DFT results

α-zirconium / r2SCAN+D4 / elastic constant C33 170 GPa / elastic constant C44 33.6 GPa / elastic constant C66 45.6 GPa [experiment: C33 = 164.8 GPa (single crystal, ultrasonic), C44 = 32 GPa (hcp, single crystal, 298 K), C66 = 36 GPa (hexagonal, single crystal)]